Computed values

## BiGaF6 (R-3, rhombohedral)
LDA results
volume: 13.4 Å³/atom

## Pb4CdSTe4 (R-3m, rhombohedral)
r2SCAN results
volume: 31.7 Å³/atom

## Hg2Mg3S2Te3 (R3m, rhombohedral)
r2SCAN results
volume: 30.1 Å³/atom

## rock-salt TiN (Fm-3m)
PET-OMat-S (machine-learned potential) results
volume: 9.6 Å³/atom
observed: volume = 9.51 Å³/atom (diffraction)

## Ba2SrLa4O9 (R3, rhombohedral)
r2SCAN results
volume: 19.3 Å³/atom

## NbIrSi (F-43m, cubic)
optB88-vdW results
volume: 17.6 Å³/atom
observed: NbIrSi (Pnma): volume = 14.76 Å³/atom (diffraction)

## Cs2AgIrCl6 (P-3m1, trigonal)
PBEsol results
volume: 29.1 Å³/atom

## RuAl (P4_2/mmc, tetragonal)
optPBE-vdW results
volume: 14.4 Å³/atom
observed: RuAl (Pm-3m): volume = 13.39 Å³/atom (diffraction)

## Sn2TiS3Se3 (P3m1, trigonal)
r²SCAN+rVV10 results
volume: 23.5 Å³/atom

## SrCa5Ge2O2 (I4/mmm, tetragonal)
r2SCAN results
volume: 21.6 Å³/atom

## AgGe2SiP4 (Fmm2, orthorhombic)
SOGGA results
volume: 19.6 Å³/atom

## PtAg8 (I4/mmm, tetragonal)
GFN1-xTB (tight binding) results
volume: 18.6 Å³/atom

## KLuSe2 (P-3m1, trigonal)
PBEsol results
volume: 27.4 Å³/atom

## Ni7Al (I4/mmm, tetragonal)
PBEsol results
volume: 10.6 Å³/atom

## Hf2Zr2SeS4Te3 (Pm, monoclinic)
HSE06+D3(BJ) results
volume: 24.4 Å³/atom

## Ti3GaB (Pm-3m, cubic)
PBEsol results
volume: 14.9 Å³/atom